First-principles data

Formula	Space group	System	Method	Remark	Result
monoclinic Ir2Mn	C2/m	-	r2SCAN	-	formation enthalpy -0.3 eV per atom
rhombohedral Sn2HfSe4	R-3m	-	r2SCAN+rVV10	-	mean atomic volume 28 A^3/atom
rhombohedral InBi3O6	R-3	-	HSE06	-	formation enthalpy -1.2 eV per atom
(110) L21 Zn2AuCu surface	-	-	PBEsol	-	surface energy 1.2 J m-2
(110) cubic OsTcTi2 surface	Fm-3m	-	r2SCAN+rVV10	-	surface energy 3.2 J m-2
Ta3In	P4/mmm	-	r2SCAN+rVV10	-	Wulff shape elongation 1; flatness of the equilibrium crystal habit 1.14; Wulff area fraction of the main facet family 23 %; mean surface energy of the equilibrium morphology 2.45 J m-2; E_f of a 5 nm nanoparticle 0.345 eV per atom; sphericity of the Wulff shape 0.95
Tl2BaO2	R-3m	-	r2SCAN+U+rVV10	-	mean atomic volume 22 A^3/atom
cubic Laves phase Pd2Sr	-	-	r2SCAN	-	formation enthalpy -0.7 eV per atom
Ca7Sn16TcO32	Cm	-	r2SCAN	-	largest site-resolved magnetic moment 0.67 μB; saturation magnetization 0.01 T
orthorhombic SrB4O7	Pmn2_1	-	an estimate of Ce³⁺'s light (PBEsol ΔSCF and a learned potential's force constants, scaled to measurement)	-	estimated photon energy of 5d → 4f emission from trivalent cerium 4.13 eV
ScW12Mo11O48	Cmmm	-	r2SCAN+U	-	crystallographic density D_x 7.98 g/cm³; E_hull (compound itself excluded from the hull) 0 meV/atom
La10Sb3Te3	P-62m	(0001) surface	RPBE	-	ΔE_H (RPBE) -1.22 eV; ΔE_Cl (RPBE) -3.15 eV; difference in energy of adsorption (H minus Cl) at the GGA-RPBE level 1.93 eV
BaCoSi2	Pmmn	(001) surface	r2SCAN	on (001), O next to Ba, H to Ba and Si	r2SCAN E_act for H2O_ads dissociation 0.25 eV; adsorption energy ΔE_ads of H2O dissociated into neighboring fragments, calculated with r2SCAN -1.98 eV; DFT-r2SCAN transition-state energy for bond cleavage in H2O -0.632 eV
K2FeC4O4	Fddd	(001) surface, no spin	r2SCAN	-	surface energy 0.1 J m-2
monoclinic HgAg2SiTe2S2	C2	-	r2SCAN+rVV10	-	B_0 43 GPa
orthorhombic Pt2Te	Pnma	-	r2SCAN	-	net magnetization 0.0 μB/atom